Computed values

crystal; space group; system; theory; remark; result; experimental value
PtNiSi2; Pmc21; (010) surface, 11.6 Å film; r²SCAN; -; E_vac − EF 4.7 eV; -
orthorhombic CoGe3Pd2Ti3 (010) surface; #38; 17.2 Å slab; r²SCAN; -; calculated band-gap energy 0.0 eV; -
columbite titanium dioxide (001) surface; -; 9.8 Å slab; revPBE; -; electron affinity χ 4.2 eV; TiO2 (rutile, P42/mnm): electron affinity = 4 eV (single crystal, derived from Au barrier height, assuming effective mass 9 m0, Au Schottky barrier)
hexagonal MoN2Ti; #174; substitutional Nb impurity at the Mo site (site 1 of 3), doped with 16.7% niobium; r²SCAN; -; "unit-cell parameter a 5.085 angstrom; c 5.685 angstrom; average bond length at the dopant site (6 nearest neighbors) 2.151 angstrom; change in average atomic volume 0.669 %"; -
monoclinic CuNi; #12; -; MACE-MPA-0 (machine-learned potential); -; volume per atom 11 Å³/atom; -
tetragonal LaSiY; #139; -; GGA-PBEsol; -; E_f -0.6 eV/atom; -
orthorhombic B2CoFe (010) surface; #38; 4.3 Å slab; r2SCAN+rVV10; -; "DOS within ~0.2 eV of EF 0.657 states/eV per atom; spin polarization near the Fermi level -39.70 %; highest spin moment of any atom 2.640 μ_B"; -
rhombohedral CoCu (11-20) surface; #166; 8.6 Å slab; GGA-PBEsol; -; E_vac − EF 4.6 eV; -
Hf3TiC2N2; P4mm; F substituting for N (next to 2 Hf and 4 Ti), 1 in 8; PW91; -; DOS within ~0.4 eV of EF 0.261 states/eV per atom; -
monoclinic Hf2S2Se4Zr; #8; 2D form, 2 ML; r2SCAN+D3(BJ); doubtful; conduction-band effective mass 0.44 m₀; -
monoclinic AlGaO3; -; neutral O vacancy (next to 1 Al and 3 Ga), 30-atom simulation cell; HSE06@PBE; -; "calculated widest band gap in the vicinity of the Fermi level 3.605 eV; calculated energy separation between the highest filled and lowest empty states 3.605 eV"; AlGaO3 (alloy, R-3c): band gap = 6.45 eV (film, XPS energy-loss onset)
SiC; P21; -; TPSS; -; calculated band-gap energy 0.0 eV; SiC (phase not stated): band gap = 3.26 eV
monoclinic Mo2SeTe3; #11; 2D form, 1L; DFT-LDA; doubtful; IP 5.3 eV; -
VNbO4; I-4m2; -; RPBE; -; "DOS within ~0.2 eV of EF 0.546 states/eV per atom; spin polarization near the Fermi level 89.82 %; highest spin moment of any atom 1.689 μ_B"; -
monoclinic AgAlSSe; #9; -; GGA-PBE; without LO-TO splitting; highest phonon wavenumber at q = 0 (without LO–TO splitting) 411 cm^-1; -
Cr2C; P-3m1; (10-10) surface, 7.3 Å film; GGA-PBEsol; doubtful; specific surface energy 3.3 J/m2; -
orthorhombic Ag5InSbSn; #25; -; GGA-PBEsol; -; DOS within ~0.4 eV of EF 0.301 states/eV per atom; -
FeB-type titanium monosilicide (001) surface; #62; 7.4 Å slab; GGA-PBE; -; E_vac − EF 4.0 eV; -
orthorhombic BC5Li (010) surface; #38; 7.6 Å slab; GGA-PBE; -; electron affinity χ 4.6 eV; -
cubic AsBr3Ca3; #221; -; PET-OMat-S (machine-learned potential); -; "longitudinal wave speed cL in a polycrystal 4.397 km s⁻¹; speed of sound (shear waves, polycrystal) 2.625 km s⁻¹; Debye temperature derived from elastic moduli 277.4 K"; -
orthorhombic GeSiTh2; #26; neutral Ge self-interstitial, 32-atom simulation cell; r2SCAN+rVV10; -; DOS within ~0.4 eV of EF 0.595 states/eV per atom; -
CdZn2S3; R3; N substituting for S (site 4 of 4), 1 in 12; GGA-PBE; -; "calculated widest band gap in the vicinity of the Fermi level 1.405 eV; calculated energy separation between the highest filled and lowest empty states 0.000 eV"; -
orthorhombic Al6Co (010) surface; #71; 7.5 Å slab; r²SCAN; doubtful: it includes the strain energy of another functional's geometry; specific surface energy 1.3 J/m2; -
tetragonal Ag3Au2Cu3; #99; substitutional Cd impurity at the Au site (next to 4 Ag and 8 Cu), 1/8 substitution; GGA-PBEsol; -; "unit-cell parameter a 3.943 angstrom; c 7.656 angstrom; average bond length at the dopant site (12 nearest neighbors) 2.756 angstrom; change in average atomic volume 0.539 %"; -
monoclinic Al3Pd2; #12; neutral Pd vacancy, 30-atom supercell at -1.5% (11-20) epitaxial strain; GGA-PBEsol; -; "mean outward relaxation of the nearest neighbours around the defect -0.040 angstrom; largest host-atom relaxation distance 0.132 angstrom"; -
ThBiSe; P4/nmm; (101) surface, 11.6 Å film; r2SCAN+rVV10; doubtful: it includes the strain energy of another functional's geometry; specific surface energy 0.6 J/m2; -
α-cristobalite GeO2; P41212; (001) surface, 9.0 Å film; rSCAN; -; electron affinity χ 5.7 eV; -
GaAlAsSb; R3m; -; PET-OMAD-S (machine-learned potential); -; bulk elastic modulus 54 GPa; -
rhombohedral AlN2Sc; #160; substitutional Si impurity at the N site (next to 3 Al and 1 Sc), 1/14 substitution; DFT-LDA; -; "unit-cell parameter a 3.302 angstrom; c 16.06 angstrom; average bond length at the dopant site (4 nearest neighbors) 2.423 angstrom; change in average atomic volume 5.005 %"; -
AlC2Ta3 MAX phase; -; substitutional Si impurity at the Al site, 1/8 substitution; DFT-LDA; -; "unit-cell parameter a 3.067 angstrom; c 18.89 angstrom; average bond length at the dopant site (12 nearest neighbors) 2.918 angstrom; change in average atomic volume -0.453 %"; -
orthorhombic NbW (010) surface; #65; 4.5 Å slab; PET-MAD-S 1.6 (machine-learned potential); -; specific surface energy 2.8 J/m2; -
orthorhombic zinc diselenite (ZnSe2O5); #60; substitutional N impurity at the O site (site 1 of 3), 1/20 substitution; revPBE+D3(BJ); doubtful: it includes the strain energy of another functional's geometry; substitution energy 3.6 eV; -